First-principles data

We ran OFR2 on tetragonal silicon disulfide in #122 and found that its mean atomic volume is 22 A^3/atom. Measurements on it find a volume of 21.34 Å³/atom (diffraction).